DFT results

Calculations on trigonal Al$_{3}$BiTe$_{6}$ (P$\bar{3}$1m) with r²SCAN+rVV10 yield a cell volume per atom of 33.2 Å³/atom. When FeIr3 (chengdeite, Pm-3m) is measured, the density is 19.3 g/cm³ (X-ray density). Calculations on FeIr$_3$ (I$\bar{4}$3m) with r2SCAN yield a mass density of 19.05 g/cm3, an E$_{compound}$ − E$_{competing}$ phases of 80 meV per atom, an E$_{coh}$ per atom of 6.54 eV atom⁻¹ and a D(E$_F$) of 0.87 per eV per atom. With r²SCAN+U+rVV10, we obtain for nickel(II) aluminate (R$\bar{3}$m) (remark: the magnetic order is undecided) a net magnetic moment μ of 0.29 Bohr magnetons per atom. Calculations on R-diniobium pentoxide (C2/m) with r²SCAN+rVV10 yield a net magnetic moment μ of 0.00 Bohr magnetons per atom. Calculations on Sr2LuMn2FeO9 (Pnma) with r²SCAN+U yield a B$_0$ of 173 GPa. With r2SCAN, we obtain for a (110) slab of Th$_{14}$Hf$_7$TiO$_{44}$ (P1) an E$_{surf}$ of 1.46 J/m^2. With r2SCAN, we obtain for ZrMnBe2B2 (P-3m1) a mass density of 5.23 g/cm3, an E$_{compound}$ − E$_{competing}$ phases of 217 meV per atom, an E$_{coh}$ per atom of 5.25 eV atom⁻¹ and a D(E$_F$) of 0.36 per eV per atom. Calculations on TbCrMo$_5$S$_8$ (P1) with r2SCAN yield a cell volume per atom of 18.4 Å³/atom. With r2SCAN, we obtain for D019 Mn$_3$Ga (P6$_3$/mmc) an energy gain of noncollinear order over the lowest collinear state of 76.8 meV per magnetic atom, an energy lowering due to spin noncollinearity with the structure frozen of 88.5 meV per magnetic atom, an energy lowering from the most stable planar or collinear to a non-coplanar spin structure of 0.0 meV per magnetic atom, an energy lowering from the trial's own spin structure to the most stable one found, whether collinear or non-collinear of 76.8 meV per magnetic atom, an angle between the nearest non-collinear spins of 120 degrees and a net moment per magnetic atom from an unconstrained noncollinear calculation of 0.00 μ_B. With r2SCAN, we obtain for NbV$_5$Hg$_2$ (P$\bar{4}$m2) an E$_{form}$ of 0.12 eV atom⁻¹. Calculations on magnesium scandium selenide spinel with r2SCAN yield a mass density of 4.09 g/cm3, an E$_{compound}$ − E$_{competing}$ phases of -6 meV per atom and an E$_{coh}$ per atom of 4.67 eV atom⁻¹. With r²SCAN+rVV10, we obtain for Hg$_3$Bi$_2$P$_4$ (P4/mmm) a mass density of 8.86 g/cm3, an E$_{compound}$ − E$_{competing}$ phases of 208 meV per atom, an E$_{coh}$ per atom of 2.18 eV atom⁻¹ and a D(E$_F$) of 0.39 per eV per atom. With r²SCAN+rVV10, we obtain for InAlSnO$_4$ (C2/m) a mass density of 5.69 g/cm3, an E$_{compound}$ − E$_{competing}$ phases of 117 meV per atom, an E$_{coh}$ per atom of 5.22 eV atom⁻¹ and a D(E$_F$) of 0.04 per eV per atom. Calculations on MgAuInSe2 (P21/m) with r²SCAN+rVV10 yield an E$_{form}$ of -0.82 eV atom⁻¹. Calculations on a (100) slab of BaCu$_2$Ni$_2$F$_{12}$ (Pn$\bar{3}$) with r²SCAN+U (remark: may be polar) yield an E$_{surf}$ of 0.58 J/m^2. With r²SCAN+U, we obtain for Li$_5$CoO$_4$ (Aea2) a maximum on-site magnetic moment of 2.83 μ_B, a magnetisation μ$_{0M}$ of 0.00 T and an energy advantage of parallel spin alignment over the best alternative arrangement of -2 meV per magnetic atom. With r2SCAN, we obtain for BaSr$_6$Ta$_4$V$_2$O$_{21}$ (C2) a mass density of 6.87 g/cm3, an E$_{compound}$ − E$_{competing}$ phases of 43 meV per atom and an E$_{coh}$ per atom of 6.56 eV atom⁻¹. With r²SCAN+rVV10, we obtain for Cu$_4$SnTe$_4$ (P2/m) an E$_{form}$ of -0.08 eV atom⁻¹. With r2SCAN, we obtain for a (113) slab of ScCoPdIn (P4/nmm) an E$_{surf}$ of 1.61 J/m^2. As measured, Ag3VO4 (C2/c) has a volume of 14.55 Å³/atom (153 K, diffraction). Calculations on silver orthovanadate (P2$_1$/c) with HSEsol yield a cell volume per atom of 14.8 Å³/atom. With r2SCAN, we obtain for triclinic Os$_{3}$MnLi (P$\bar{1}$) a maximum on-site magnetic moment of 3.70 μ_B, a magnetisation μ$_{0M}$ of 0.00 T, a magnitude of the spin polarization at the Fermi level of 0.00 % and an energy advantage of parallel spin alignment over the best alternative arrangement of -226 meV per magnetic atom. Calculations on LaMg$_3$N$_3$ (R$\bar{3}$m) with r2SCAN yield a calculated bandgap of 0.06 eV. With r²SCAN+rVV10, we obtain for CeNb$_2$Sb$_4$ (C2/m) a calculated bandgap of 0.00 eV. Calculations on Li$_3$Mn$_8$O$_{16}$ (Pm) with r²SCAN+U yield an E$_{form}$ of -2.00 eV atom⁻¹.